[r²SCAN] lakargiite (calcium zirconium oxide): lattice parameter a = 5.771 angstrom, b-axis lattice constant = 8.013 angstrom, lattice parameter c = 5.579 angstrom, density = 4.617 g/cm3, mean NN distance = 2.144 angstrom [expt.: a = 4.02 Å (perovskite, pseudocubic cell, on the paper's own axes), density = 4.621 g/cm³ (perovskite type, X-ray cell volume)]
[HSE] HgZn4Te5 (R3m): lattice parameter a = 4.402 angstrom, lattice parameter c = 54.04 angstrom, density = 6.042 g/cm3, mean NN distance = 2.676 angstrom, smallest first-neighbour distance of zinc = 2.655 angstrom, distance from Zn to its farthest first-shell neighbor = 2.684 angstrom
[r2SCAN+D3(BJ)] ZrVS4 (P2/m, #10): lattice parameter a = 5.719 angstrom, b-axis lattice constant = 3.488 angstrom, lattice parameter c = 6.021 angstrom, density = 3.738 g/cm3, mean NN distance = 2.426 angstrom, mean Zr–neighbor distance (6 nearest neighbors) = 2.532 angstrom
[r²SCAN] ordered Cd0.5Hg0.5S (C2, #5), -1.2% isotropic strain within the (010) plane: lattice parameter a = 20.08 angstrom, b-axis lattice constant = 4.121 angstrom, lattice parameter c = 6.956 angstrom, density = 6.958 g/cm3, mean NN distance = 2.440 angstrom, distance from S to its farthest first-shell neighbor = 2.767 angstrom
[r²SCAN] CaB2S4 (Cccm, #66): lattice parameter a = 5.179 angstrom, b-axis lattice constant = 9.852 angstrom, lattice parameter c = 9.879 angstrom, density = 2.503 g/cm3, mean NN distance = 2.074 angstrom
[r²SCAN] PbSc2RuO6 (R3, #146), +1% isotropic strain within the (0001) plane: lattice parameter a = 5.534 angstrom, lattice parameter c = 14.47 angstrom, density = 6.415 g/cm3, mean NN distance = 2.068 angstrom, smallest first-neighbour distance of lead = 2.378 angstrom, distance from Pb to its farthest first-shell neighbor = 2.378 angstrom
[HSE] B4PAsSb2 (Pmm2, #25), P = 4 GPa: lattice parameter a = 3.453 angstrom, b-axis lattice constant = 3.455 angstrom, lattice parameter c = 9.828 angstrom, density = 5.562 g/cm3, mean NN distance = 2.095 angstrom, smallest first-neighbour distance of phosphorus = 2.018 angstrom
[r²SCAN] NiCuTe (F-43m, #216): lattice parameter a = 5.825 angstrom, density = 8.394 g/cm3, mean NN distance = 2.522 angstrom, smallest first-neighbour distance of tellurium = 2.522 angstrom, distance from Te to its farthest first-shell neighbor = 2.522 angstrom
[r2SCAN+D3(BJ)] HfTaSnSe6 (P3m1, #156): lattice parameter a = 3.691 angstrom, lattice parameter c = 18.67 angstrom, density = 7.176 g/cm3, mean NN distance = 2.654 angstrom
[r²SCAN] BaPdGeSi2 (I4mm, #107): lattice parameter a = 4.457 angstrom, lattice parameter c = 10.39 angstrom, density = 5.997 g/cm3, mean NN distance = 2.673 angstrom
[GGA-PBEsol] cobalt hexafluorozirconate (R-3, #148) (remark: doubtful): lattice parameter a = 5.692 angstrom [expt.: a = 5.466, c = 13.982 Å (diffraction)]
[r²SCAN] Ag4S3O3 (P1, #1), P = 2.5 GPa: lattice parameter a = 3.986 angstrom, b-axis lattice constant = 5.929 angstrom, lattice parameter c = 7.326 angstrom, density = 5.985 g/cm3, mean NN distance = 2.110 angstrom, smallest first-neighbour distance of oxygen = 1.989 angstrom
[HSE] Cd4SSe2Te (P-4m2), at 2 GPa: lattice parameter a = 4.335 angstrom, lattice parameter c = 12.11 angstrom, density = 5.597 g/cm3, mean NN distance = 2.618 angstrom, smallest first-neighbour distance of selenium = 2.631 angstrom, distance from Se to its farthest first-shell neighbor = 2.635 angstrom
[r²SCAN] CuPt-type In0.5Ga0.5P: lattice parameter a = 4.013 angstrom, lattice parameter c = 19.75 angstrom, density = 4.458 g/cm3, mean NN distance = 2.409 angstrom, smallest first-neighbour distance of indium = 2.502 angstrom, distance from In to its farthest first-shell neighbor = 2.553 angstrom
[r2SCAN+D3(BJ)] ZrPtSSe3 (P3m1, #156): lattice parameter a = 3.712 angstrom, lattice parameter c = 11.51 angstrom, density = 6.714 g/cm3, mean NN distance = 2.556 angstrom
[r2SCAN+D3(BJ)] Zr2SiAsTe2 (P-4m2): lattice parameter a = 3.728 angstrom, lattice parameter c = 9.953 angstrom, density = 6.492 g/cm3, mean NN distance = 2.798 angstrom, smallest first-neighbour distance of zirconium = 2.787 angstrom, distance from Zr to its farthest first-shell neighbor = 2.970 angstrom